Experimentally, unstrained GaP (F-43m) has a refractive index of 3.31 (visible). Experimentally, unstrained GaP (zincblende, F-43m) has an electronic permittivity of 9.11 (300 K, derived from refractive index data). With GGA-PBEsol, we obtain for GaP (space group R-3m) (+3.6% biaxial strain in the (0001) plane) (remark: doubtful) a mean electronic relative permittivity of 13.21 and a long-wavelength refractive index (mean over directions) of 3.635.
Measurements on NaCl (Fm-3m) find an electronic permittivity of 2.34 and a refractive index of 1.53 (visible light). Calculations on NaCl (space group P63/mmc) (started as wurtzite) with PBE+D2 yield a mean electronic relative permittivity of 2.176, a long-wavelength refractive index (mean over directions) of 1.475 and a birefringence (extraordinary less ordinary index) of 0.034.